Simulation summary

SrLa₃Al₂Ir₂O₁₂ (#1) was studied in r²SCAN, where its net moment equals 0.05 μB/atom.
Within r²SCAN, SrTa₂O₆ (#162) is found to have a volume of 14.4 Å³/atom. When SrTa2O6 (Pnma) is measured, the volume is 13.12 Å³/atom (diffraction).
RbLuO₂(101̄4) (#166) was studied in r²SCAN, where its surface energy equals 0.59 J/m2.
NbNi8InGa6 (Pm-3m) was studied in r2SCAN+rVV10, where its volume equals 12.6 Å³/atom.
Within HSE, Rb₃Zn₄GaF₁₂ (#107) is found to have a computed band gap of 5.50 eV.
A neutral O vacancy in CoGeTeO6 (P42nm) was studied in r²SCAN, where its change of the net moment by a vacancy equals 0.01 μB.
Within HSE, ordered W₀.₇₅Mo₀.₂₅As₂Te₂ (#160) is found to have a computed band gap of 0.96 eV.
MgGeV₂O₈ (#1) was studied in HSE, where its computed least direct gap equals 4.50 eV, its density equals 3.59 g/cm³ and its energy above competing phases equals 31 meV/atom.
Within QSGW, CsY₂AsTe₂ (#164) is found to have a least direct gap by QSGW of 2.59 eV.
Within r2SCAN+D4, Bi₃O₂S₂I (#107) is found to have a computed band gap of 1.14 eV.
ZnV7O17 (C2/m) was studied in r2SCAN+U (remark: the magnetic order is undecided), where its largest atomic moment equals 0.70 μB, its magnetisation equals 0.10 T and its lead of parallel spins over the best other order equals 0.0 meV per magnetic atom.
HgSbP (#156) was studied in r2SCAN+rVV10, where its volume equals 24.0 Å³/atom.
Within r²SCAN, Ca5Mg4N6 (C2/m) is found to have an energy of formation of -0.91 eV/atom.
CaCoSi2 (R-3m) was studied in r²SCAN, where its largest atomic moment equals 0.74 μB, its magnetisation equals 0.14 T, its size of the spin polarisation at Fermi level equals 41 % and its lead of parallel spins over the best other order equals 23 meV per magnetic atom.
Within r2SCAN+rVV10, Ba₂H₃(BH₄) (#156) is found to have a density of 3.78 g/cm³, an energy above competing phases of -13 meV/atom and a cohesive energy of 3.30 eV/atom.
Sr₃Mg₃Sb₄(110) (#220) was studied in r²SCAN, where its ionization energy equals 3.15 eV.